DFT results

NdSc₄BiSb₄ (I4/m) by r²SCAN => V/N 27 Å3/atom
PdAuBe₂ (Fm3̄m) by r²SCAN => V/N 12 Å3/atom
Bi2Si2O7 (Aea2) by r²SCAN => V/N 14 Å3/atom
NiSn(OH)₆ (P2₁) by r²SCAN+U => V/N 8 Å3/atom
NaLi₃O₂ (P4/nmm) by r²SCAN => V/N 9 Å3/atom
K₂NiP₂ (Cmcm) by r²SCAN => V/N 24 Å3/atom; vs experiment: volume = 24.76 Å³/atom (diffraction)
K₈HC₁₅O(OH)₇ (P1̄) by r²SCAN+rVV10 => V/N 12 Å3/atom
Ni(BF₄)F (C2/c) by r²SCAN+U => V/N 12 Å3/atom
Ag₁₄CuIn₆Ga₇O₂₈ (P3̄) by r²SCANh => V/N 13 Å3/atom
Sc₂TeSe (R3m) by r²SCAN+rVV10 => V/N 22 Å3/atom
ZrSe (I4₁md) by r²SCAN => V/N 20 Å3/atom
Ti₂FeCo₃Sn₂ (Pn3̄m) by r²SCAN => V/N 14 Å3/atom
AgCuZnSiS₄ (Pc) by HSE06 => V/N 20 Å3/atom
NaSrSb (P6̄2m) by r²SCAN+rVV10 => V/N 31 Å3/atom
TiAu₂ (I4/mmm) by r²SCAN => V/N 17 Å3/atom; vs experiment: volume = 16.74 Å³/atom (diffraction)
Ta₂RhAu (P4/nmm) by r²SCAN => V/N 17 Å3/atom
La2Cu2In (P4/mbm) by r²SCAN => V/N 24 Å3/atom; vs experiment: volume = 24.39 Å³/atom (diffraction)
CsScZr₃N₅ (R3m) by r²SCAN+rVV10 => V/N 14 Å3/atom
CsLa8Au2Ge2As5Te2 (R3m) by r²SCAN+rVV10 => V/N 30 Å3/atom
Be₃Po₂Te (Cmc2₁) by HSE06 => V/N 24 Å3/atom
SnICl (Pmmn) by rev-vdW-DF2 => V/N 37 Å3/atom
W₇Te₂S₁₂ (Cm) by vdW-DF3-opt2 => V/N 19 Å3/atom
LiCa₄GaAs₂Te₃ (P2/m) by r²SCAN+rVV10 => V/N 27 Å3/atom
NbO-type molybdenum mononitride by r²SCAN => V/N 11 Å3/atom; vs experiment: MoN (P63mc): volume = 10.01 Å³/atom (diffraction)